We ran r2SCAN on Co₃Ni₄Cu₃ in P3m1 (+2% biaxial strain in the (0001) plane, other dimensions held) and found that its mean nearest-neighbour (NN) spacing is 2.483 Å, its shortest Ni–neighbor distance in the first coordination shell is 2.463 Å and its maximum first-shell bond length around nickel is 2.550 Å.
We ran PBE on Sc₃MnBC₃ in Cm and found that its average DOS within approximately ±0.2 eV of the Fermi level is 0.507 states/eV per atom, its spin polarization P close to the Fermi level is -17.25 % and its highest spin moment of any atom is 2.042 μ_B.
When RuCoNi₂Si₈ in R3̄m is calculated with PBE, the a is 3.848 Å, the c lattice constant is 38.31 Å, the ρ is 5.092 g cm⁻³, the mean nearest-neighbour (NN) spacing is 2.346 Å, the shortest Si–neighbor distance in the first coordination shell is 2.298 Å and the maximum first-shell bond length around silicon is 2.926 Å.
When TaC in Fm3̄m (on the lattice of VC) is calculated with PET-OMat-S (machine-learned potential), the longitudinal acoustic velocity (polycrystalline average) is 8.074 km/s, the polycrystalline transverse sound velocity is 3.886 km/s and the Debye temperature ΘD from the average sound velocity is 625.2 K. Experimentally, unstrained TaC (NaCl type, Fm-3m) has a Debye temperature of 616 K (calorimetric).
We ran PET-OMat-S (machine-learned potential) on Nb₂W₂As₃P₅ in Cm and found that its enthalpy of formation is -0.40 eV per atom.
When HfSSe in P3m1 (+4.5% uniaxial strain along [0001]) is calculated with PBE+D3(BJ), the calculated band-gap energy is 0.52 eV.
We ran TPSS on CuAu-ordered GaAs₀.₅Sb₀.₅ and found that its lowest zone-center optical phonon frequency (negative if imaginary) is 61.28 cm-1.
When α-LiGaO₂ in R3̄m (-1.2% uniaxial strain along [11-20]) is calculated with PBEsol, the total (electronic + ionic) dielectric constant is 15.8. Measurements on unstrained LiGaO2 (Pna21) find a static permittivity of 8.5 (for longitudinal-wave transducer element).
We ran PBE+U on Gd₂NiAs₂ in P6₃/mmc and found that its mean atomic volume is 21.5 A^3/atom.
We ran GLLB-SC on WMo₃S₆Se₂ in Cm and found that its hole effective mass mh* harmonically averaged over directions is 0.835 mₑ.
When FeCoNi in Imm2 (+3% biaxial strain in the (001) plane) is calculated with PBE, the a is 2.548 Å, the lattice parameter b is 3.684 Å, the c lattice constant is 7.436 Å, the ρ is 8.254 g cm⁻³, the mean nearest-neighbour (NN) spacing is 2.469 Å and the shortest Fe–neighbor distance in the first coordination shell is 2.468 Å.
We ran PBE on RuO2 in I41/amd (remark: doubtful: it includes the strain energy of another functional's geometry) and found that its ΔE relative to the rutile structure is 178.2 meV per atom.
When MgZn₂O₃ in Cm is calculated with PET-OMAD-S (machine-learned potential), the mean atomic volume is 11.8 A^3/atom.
We ran PBE on Nb₂WVO₈ in C2/m (+0.8% biaxial strain in the (100) plane) (remark: not the ground state) and found that its maximum first-shell bond length around oxygen is 2.073 Å and its strain along the (100) plane normal is -0.969 %.
We ran MACE-MPA-0 (machine-learned potential) on B1 LaAs (+1% uniaxial strain along [110]) and found that its lowest zone-center optical phonon frequency (negative if imaginary) is 115.7 cm-1.
We ran r2SCAN on SnSi6C7 in R3m (+3% biaxial strain in the (0001) plane, other dimensions held) and found that its conduction-band effective mass is 0.39 mₑ.
When SnSb2Se2Te2 in R-3m (+1.6% biaxial strain in the (0001) plane) is calculated with PBEsol, the mean atomic volume is 28.0 A^3/atom.
We ran PBEsol on Ru₄Pt₂NiAl₇ in P4mm (-0.8% uniaxial strain along [110]) and found that its mean atomic volume is 13.2 A^3/atom.
We ran PBEsol on CoPtPdZn in Pmm2 (+2% biaxial strain in the (100) plane) (remark: doubtful: it includes the strain energy of another functional's geometry) and found that its strain energy Es is 28.71 meV per atom.
We ran MACE-MPA-0 (machine-learned potential) on KBaHfNbO6 in F-43m and found that its enthalpy of formation is -3.07 eV per atom.
When Zn2HfSnO6 in R3 (+1.2% biaxial strain in the (11-20) plane) is calculated with SevenNet-0 (machine-learned potential), the strain energy Es is 2.653 meV per atom and the ⟨σ∥⟩ (tension positive) is 2.963 GPa.
We ran r²SCAN+rVV10 on MnAl in Pm-3m (on the lattice of MnPt) and found that its highest spin moment of any atom is 3.441 μ_B. When unstrained MnAl (τ, P4/mmm) is measured, the ordered moment is 1.94 μB (for Mn).
We ran PET-MAD-S 1.6 (machine-learned potential) on BaCd₂Sb₂ in P3̄m1 (on the lattice of BaCd2As2) and found that its bulk modulus B is 79 GPa.
When La₂CrNiO₆ in R3̄ is calculated with PBE+U, the highest spin moment of any atom is 1.940 μ_B.
When Al₃PAsSb in P3m1 is calculated with PET-OMat-S (machine-learned potential), the second-order elastic constant C44 is 31.00 GPa, the Poisson's ratio (Voigt–Reuss–Hill average) is 0.266, the empirical-model Hv is 5.196 GPa, the longitudinal acoustic velocity (polycrystalline average) is 5.585 km/s, the polycrystalline transverse sound velocity is 3.153 km/s and the Debye temperature ΘD from the average sound velocity is 358.7 K.
When InVO4 in Cmcm is calculated with LDA, the a is 5.685 Å, the lattice parameter b is 8.402 Å, the c lattice constant is 6.561 Å, the ρ is 4.869 g cm⁻³ and the mean nearest-neighbour (NN) spacing is 1.763 Å. In experiments on it, a = 5.765, b = 8.542, c = 6.592 Å (on the paper's own axes). In experiments on InVO4 (phase not stated), the density is 4.61 g/cm³ (crystalline phase).
When RbLiMn₃O₆ in C2 is calculated with PBEsol, the ρ is 4.372 g cm⁻³, the mean nearest-neighbour (NN) spacing is 1.989 Å, the a is 5.386 Å, the lattice parameter b is 8.485 Å, the c lattice constant is 6.075 Å and the β (conventional cell) is 104.9 degrees.
We ran PBEsol on LiLu₄AlS₈ in F4̄3m and found that its a is 10.73 Å, its ρ is 5.325 g cm⁻³ and its mean nearest-neighbour (NN) spacing is 2.429 Å.
When In₃AsSb₂ in Imm2 (at 1 GPa) is calculated with PBEsol, the lowest zone-center optical phonon frequency (negative if imaginary) is 38.56 cm-1.
When IrAg₃ in Pmm2 is calculated with PBEsol, the enthalpy of formation is 0.33 eV per atom.
When SnZnO₂ in R3̄m (at 12 GPa) is calculated with PBEsol, the mean atomic volume is 11.6 A^3/atom.
We ran PBEsol on cubic SrTiO₃ and found that its Hill-averaged shear modulus GH is 123.4 GPa, its Hill-averaged Young's modulus is 304.9 GPa, its second-order elastic constant C11 is 362.6 GPa, its second-order elastic constant C12 is 106.7 GPa and its second-order elastic constant C44 is 120.5 GPa. Measurements on it find a shear modulus of 115 GPa, a Young's modulus of 285 GPa, a C11 of 322 GPa (cubic perovskite, resonant ultrasound spectroscopy), a C12 of 102.5 GPa (single crystal, 293 K, ultrasonic) and a C44 of 127 GPa (cubic).